rVV10 run on C5FeO5 (No. 15), P = 8 GPa finished: volume = 11.7 Å³ per atom [observed: C5FeO5 (C2/c) at ambient pressure: volume 16.01 Å³/atom (diffraction)]
MACE-MPA-0 (machine-learned potential) run on LaPd2P (No. 65) finished: volume = 19.8 Å³ per atom
r2SCAN+D3(BJ) run on Ga2Sc2Se3Te3 (No. 10) finished: D(E) averaged from about 0.2 eV below to about 0.2 eV above E_F = 0.172 states/eV per atom, polycrystalline shear modulus in the Voigt-Reuss-Hill approximation = 19.41 GPa, E_Hill = 48.31 GPa, Hill-averaged Poisson ratio = 0.244
PBEsol run on LiHfRh4Zn2 (No. 123) finished: heat of formation = -0.52 eV/atom
HSE06 run on delafossite silver indium oxide (No. 166), -3% (11-20) biaxial strain finished: volume = 14.4 Å³ per atom [observed: unstrained AgInO2 (R-3m): volume 14.63 Å³/atom (diffraction)]
r2SCAN+rVV10 run on Co5Ga4Al (No. 123), +1.5% strain along [110], no Poisson relaxation (remark: doubtful: the average over energy may be far from the value at the Fermi level itself, and can even change the other way) finished: D(E) averaged from about 0.2 eV below to about 0.2 eV above E_F = 0.560 states/eV per atom
PBE run on Sr2CoGe6 (No. 12) finished: max. atomic spin moment m_s = 0.000 μ_B
HSE06+D3 run on C6H2Br2N2O (No. 19), P = 1 GPa finished: calculated band gap = 2.81 eV
HSE06 run on LaTaO4 (lanthanum orthotantalate) (No. 36) finished: cell parameter a = 3.941 angstrom, b-axis lattice constant = 14.80 angstrom, cell parameter along the c axis = 5.630 angstrom, D_calc = 7.765 g/cc, average nearest-neighbor distance ⟨d_NN⟩ = 2.020 angstrom, shortest bond length from O to its first coordination sphere = 1.901 angstrom [observed: a = 3.935, b = 14.757, c = 5.633 Å (diffraction, on the paper's own axes)]
HSE06 run on Fe4CoPd3 (No. 123) (remark: doubtful: it relaxed to a cell whose proportions differ from the given one's by over 8%) finished: volume = 13.8 Å³ per atom
r2SCAN run on Cu2GaAlS4 (No. 82) finished: cell parameter a = 5.308 angstrom, cell parameter along the c axis = 10.48 angstrom, D_calc = 3.959 g/cc, average nearest-neighbor distance ⟨d_NN⟩ = 2.276 angstrom
mBEEF run on Rb2AgHoF6 (No. 123) (remark: doubtful: it includes the strain energy of another functional's geometry) finished: heat of formation = -3.12 eV/atom
r2SCAN run on Ag4In2Sn (R-3m) finished: calculated band gap = 0.00 eV
r2SCAN run on Sn2BO3Br (No. 150) finished: calculated minimum direct band gap = 2.998 eV
rMS-RPBEl run on Ti2Zn3Rh3 (No. 166) finished: D(E) averaged from about 0.2 eV below to about 0.2 eV above E_F = 1.018 states/eV per atom
HSE06 run on Ho2CN2O2 (No. 164), P = 5 GPa finished: net magnetic moment μ = 1.14 μB/atom
SCAN+rVV10 run on La3Al15Ge5O37 (No. 9) (remark: doubtful: it includes the strain energy of another functional's geometry) finished: heat of formation = -3.02 eV/atom
LDA run on Li3BiSe4 (No. 121) finished: heat of formation = -0.66 eV/atom
LDA run on BaAg2CuF8 (No. 82) (remark: doubtful: it includes the strain energy of another functional's geometry) finished: heat of formation = -2.09 eV/atom
PET-OMat-S (machine-learned potential) run on CaRuCoO6 (P-31m) finished: volume = 12.3 Å³ per atom
PBEsol run on CrB2 (chromium diboride) (No. 166), +2.4% (10-10) biaxial strain finished: volume = 8.0 Å³ per atom [observed: unstrained CrB2 (P6/mmm): volume 7.82 Å³/atom (diffraction)]
BEEF-vdW run on hcp Cu (P63/mmc) finished: D(E) averaged from about 0.2 eV below to about 0.2 eV above E_F = 0.328 states/eV per atom, mean carrier speed at the Fermi energy = 9.891 10⁵ m/s, polycrystalline shear modulus in the Voigt-Reuss-Hill approximation = 46.28 GPa, E_Hill = 123.1 GPa, energy relative to fcc = 4.20 meV/atom, Hill-averaged Poisson ratio = 0.330 [observed: Cu (Fm-3m): Poisson's ratio 0.36 (298 K); Cu (fcc, Fm-3m): shear modulus 46 GPa; Cu (phase not stated): Young's modulus 120 GPa (173 K)]
TPSS run on CsAgO2 (No. 47) (remark: doubtful) finished: direction-averaged hole mass m_h (harmonic mean) = 1.998 m₀
HSE06 run on CuAgBiF8 (No. 8), -2.25% strain along [100], no Poisson relaxation (remark: doubtful: the k-points may have missed a band edge, or a crossing of bands) finished: calculated band gap = 1.54 eV